P substituting for S (site 8 of 8) in Cd3HgS4 (space group P1) (1 in 16) was studied in r2SCAN, where its lattice constant a equals 4.133 Å, its lattice constant b equals 7.986 Å, its lattice constant c equals 13.02 Å, its mean distance from the doped site to its 4 nearest neighbours equals 2.496 Å and its change in volume per atom equals -0.069 %.
Within r2SCAN, Cd5 S1 Se4 (space group I4/m) is found to have a lattice constant a of 8.925 Å, a lattice constant c of 5.650 Å, a density of 6.715 g/cm³, a mean distance to the nearest neighbour of 2.779 Å and a mean distance from Se to its 6 nearest neighbours of 2.838 Å.
Within r2SCAN, B1 Cl12 Sc7 (space group R-3) is found to have a lattice constant a of 13.06 Å and a lattice constant c of 8.901 Å. As measured, it has a = 13.014, c = 8.899 Å (diffraction).
Within HSE06, the Br$_{V}$ defect (site 2 of 3) in Ba2 O9 V3 (space group P2$_1$) (on 1 of 6 sublattice sites) is found to have a lattice constant a of 8.803 Å, a lattice constant b of 5.810 Å, a lattice constant c of 9.867 Å, a mean distance from the doped site to its 4 nearest neighbours of 1.874 Å and a change in volume per atom of 4.812 %.
Sr5Mg (space group R32) was studied in PBEsol, where its lattice constant a equals 6.983 Å, its lattice constant c equals 19.77 Å, its density equals 2.759 g/cm³, its mean distance to the nearest neighbour equals 3.997 Å and its shortest distance between two atoms equals 3.967 Å.
Within r2SCAN, the Co$_{Fe}$ defect in Ba3 Fe2 Mg1 O9 (space group P-3m1) (on 1 of 6 sublattice sites) is found to have a lattice constant a of 5.608 Å, a lattice constant c of 6.891 Å, a mean distance from the doped site to its 6 nearest neighbours of 2.053 Å and a change in volume per atom of 1.758 %.
Within HSE06, Cd2HgS2Te (space group Imm2) is found to have a lattice constant a of 4.334 Å, a lattice constant b of 12.98 Å, a lattice constant c of 6.091 Å, a density of 5.983 g/cm³, a mean distance to the nearest neighbour of 2.599 Å and a shortest distance between two atoms of 2.554 Å.
Cu4 Ge1 Zn1 (space group P-1) was studied in PBEsol (remark: doubtful: the k-mesh, or the interpolation on it, may be too coarse), where its lattice constant a equals 2.709 Å, its lattice constant b equals 4.484 Å and its lattice constant c equals 6.740 Å.
Ag1 Cu2 (space group P3$_1$12) was studied in r2SCAN, where its lattice constant a equals 4.624 Å, its lattice constant c equals 6.536 Å, its density equals 9.671 g/cm³, its mean distance to the nearest neighbour equals 2.614 Å and its shortest distance between two atoms equals 2.609 Å.
Within r2SCAN, Pt substituting for Pd in MgPd2Cu (space group P4/mmm) (1 in 16) is found to have a lattice constant a of 4.245 Å, a lattice constant c of 3.152 Å, a mean distance from the doped site to its 14 nearest neighbours of 2.818 Å and a change in volume per atom of 0.011 %.
The Cd$_{Tl}$ defect in F6 Tl2 Zr1 (space group P-3m1) (on 1 of 6 sublattice sites) was studied in r2SCAN, where its lattice constant a equals 6.094 Å, its lattice constant c equals 4.807 Å, its mean distance from the doped site to its 12 nearest neighbours equals 3.138 Å and its change in volume per atom equals -0.138 %.
Bi substituting for Ge in Mg8SiGe3 (space group Pm-3m) (1 in 6) was studied in r2SCAN, where its lattice constant a equals 6.411 Å, its mean distance from the doped site to its 8 nearest neighbours equals 2.941 Å and its change in volume per atom equals 3.054 %.
The Mn$_{Fe}$ defect in Fe1 La2 Na1 O6 (space group R-3) (on 1 of 4 sublattice sites) was studied in r2SCAN, where its lattice constant a equals 5.681 Å, its lattice constant c equals 13.18 Å, its mean distance from the doped site to its 6 nearest neighbours equals 1.858 Å and its change in volume per atom equals 0.252 %.
Within r2SCAN, the S$_{F}$ defect in C1 F2 N2 Sr2 (space group P-3m1) (on 1 of 8 sublattice sites) is found to have a lattice constant a of 4.109 Å, a lattice constant c of 8.508 Å, a mean distance from the doped site to its 10 nearest neighbours of 2.989 Å and a change in volume per atom of 5.763 %.
Within r2SCAN, the I$_{S}$ defect (site 2 of 3) in Pb8 S7 Se1 (space group Cmmm) (on 1 of 14 sublattice sites) is found to have a lattice constant a of 8.544 Å, a lattice constant b of 24.18 Å, a lattice constant c of 4.293 Å, a mean distance from the doped site to its 6 nearest neighbours of 3.262 Å and a change in volume per atom of 2.640 %.
Within r2SCAN, the Fe$_{Cu}$ defect in Al3 Cu2 (space group P-3m1) (on 1 of 12 sublattice sites) is found to have a lattice constant a of 4.110 Å, a lattice constant c of 4.931 Å, a mean distance from the doped site to its 11 nearest neighbours of 2.538 Å and a change in volume per atom of -0.713 %.
Hf1 O8 W2 (space group P-3m1) was studied in r2SCAN, where its lattice constant a equals 5.863 Å and its lattice constant c equals 6.134 Å.
Ti3Ta2Ru4Co (space group P4mm) was studied in r2SCAN, where its lattice constant a equals 3.056 Å and its lattice constant c equals 15.66 Å.
Within r2SCAN, the Si$_{C}$ defect (site 2 of 2) in C6 Hf1 Nb2 Ti3 (space group C2/m) (on 1 of 18 sublattice sites) is found to have a lattice constant a of 5.499 Å, a lattice constant b of 9.517 Å, a lattice constant c of 5.459 Å, a mean distance from the doped site to its 6 nearest neighbours of 2.394 Å and a change in volume per atom of 2.882 %.
The Tl$_{In}$ defect in Al1 Ga3 In2 Sb6 (space group P-4m2) (Tl doping level: 25%) was studied in HSE06, where its lattice constant a equals 4.445 Å, its lattice constant c equals 18.89 Å, its mean distance from the doped site to its 4 nearest neighbours equals 2.837 Å and its change in volume per atom equals 0.455 %.
Within r2SCAN, the Au$_{Al}$ defect (site 1 of 3) in Al5 W1 (space group P6$_3$22) (on 1 of 30 sublattice sites) is found to have a lattice constant a of 4.899 Å, a lattice constant c of 8.783 Å, a mean distance from the doped site to its 12 nearest neighbours of 2.802 Å and a change in volume per atom of 0.686 %.
The N$_{O}$ defect (6-fold site) in Ca4 F2 O3 (space group C2/m) (on 1 of 9 sublattice sites) was studied in HSE06, where its lattice constant a equals 11.53 Å, its lattice constant b equals 3.367 Å, its lattice constant c equals 8.657 Å, its mean distance from the doped site to its 6 nearest neighbours equals 2.487 Å and its change in volume per atom equals 1.080 %.
Cr1 F6 Rb1 (space group R-3) was studied in PBEsol, where its lattice constant a equals 7.540 Å, its lattice constant c equals 7.489 Å, its density equals 3.397 g/cm³, its mean distance to the nearest neighbour equals 1.919 Å and its shortest distance between two atoms equals 1.772 Å.
Within r2SCAN, Hf1 N1 (space group P6$_3$/mmc) is found to have a lattice constant a of 3.170 Å, a lattice constant c of 10.69 Å, a density of 13.75 g/cm³, a mean distance to the nearest neighbour of 2.244 Å and a shortest distance between two atoms of 2.222 Å. When Hf1 N1 (fcc, Fm-3m) is measured, the density is 13.94 g/cm³.